DFT results

MoSSe, ultrathin sheet / DFT-PBE (remark: doubtful) / ionization energy 5.15 eV
orthorhombic SrPb (#63) / DFT-PBEsol / lattice constant a 5.038 Å / lattice constant b 12.19 Å / lattice constant c 4.612 Å / density 6.913 g/cm³ / mean distance to the nearest neighbour 3.262 Å / shortest distance from Sr to its first shell of neighbours 3.432 Å; vs experiment: a = 5.018, b = 12.23, c = 4.648 Å (on the paper's own axes)
tetragonal Fe₂As (#129), spins ferromagnetic / DFT-PBE / net moment 1.06 μB/atom
rhombohedral Sb₂SeTe₂ (#160), -0.8% biaxial strain in the (0001) plane / PBE+D3(BJ) / volume 29.3 Å³/atom; vs experiment: unstrained Sb2SeTe2 (R-3m): volume 30.32 Å³/atom (302 K, diffraction)
zincblende Si₀.₅Ge₀.₅ / DFT (LDA) / volume 20.6 Å³/atom
tetragonal ordered MgMnS₀.₅Se₀.₅Te (#99) / rev-vdW-DF2 (remark: not the ground state) / net moment 1.19 μB/atom
orthorhombic Cd₃Se₂Te (#36), -1.2% uniaxial strain along [100] / PET-OMAD-S+D3(BJ) (machine-learned potential) / volume 28.9 Å³/atom
cubic AuAgMg₂ (#225) / DFT-PBEsol / density of states within about 0.2 eV of the Fermi level 0.266 states/eV per atom / mean Fermi velocity 12.77 10⁵ m/s / shear modulus (Hill average) 32.93 GPa / Young's modulus (Hill average) 87.44 GPa / elastic constant C11 102.3 GPa / elastic constant C12 75.55 GPa
VAsBr (Cmmm), at 4 GPa / DFT-PBEsol / net moment 0.00 μB/atom
rutile-type WO₂ / DFT (r2SCAN) (remark: without LO-TO splitting) / top optical phonon 732 cm-1
orthorhombic AuHO (#39), -1.6% biaxial strain in the (100) plane / PBE+D3(BJ) / energy relative to the unstrained cell 1.596 meV/atom / mean in-plane stress, positive in tension -1.037 GPa
orthorhombic BaPbZr₂O₆ (#25) / PW91 (remark: without LO-TO splitting) / top optical phonon 703 cm-1